Simulation summary

- As2Ga6InP5 (space group R3m), -1.5% uniaxial deformation along [11-20]: HSE (remark: without LO-TO splitting) maximum zone-center phonon frequency (no LO-TO splitting) 388 cm-1
- Bi2Te3 (space group I41md): GGA-PBEsol (remark: without LO-TO splitting) maximum zone-center phonon frequency (no LO-TO splitting) 138 cm-1; vs experimental value: Bi2Te3 (R-3m): highest zone-centre phonon 137.6 cm⁻¹ (4 K, Raman scattering)
- CrFe6Mo2Si3 (space group Immm): r²SCAN (remark: doubtful: it relaxed to a cell whose proportions differ from the given one's by over 8%; without LO-TO splitting) maximum zone-center phonon frequency (no LO-TO splitting) 353 cm-1
- C5Si2TiW2 (space group R3m), +2% uniaxial deformation along [0001]: GGA-PBEsol (remark: without LO-TO splitting) maximum zone-center phonon frequency (no LO-TO splitting) 772 cm-1
- B3InSb4 (space group Cm): r²SCAN (remark: without LO-TO splitting) maximum zone-center phonon frequency (no LO-TO splitting) 574 cm-1
- As3In5NSb (space group R3m), P = 0.5 GPa: SevenNet-0 (machine-learned potential) (remark: without LO-TO splitting) maximum zone-center phonon frequency (no LO-TO splitting) 484 cm-1
- ilmenite NiO3Ti: r²SCAN (remark: not the ground state; without LO-TO splitting) maximum zone-center phonon frequency (no LO-TO splitting) 696 cm-1; vs experimental value: highest zone-centre phonon 705 cm⁻¹ (powder, Raman spectroscopy)
- Ca2AsCl (space group P4/mmm): PET-MAD-S 1.6 (machine-learned potential) (remark: without LO-TO splitting) maximum zone-center phonon frequency (no LO-TO splitting) 226 cm-1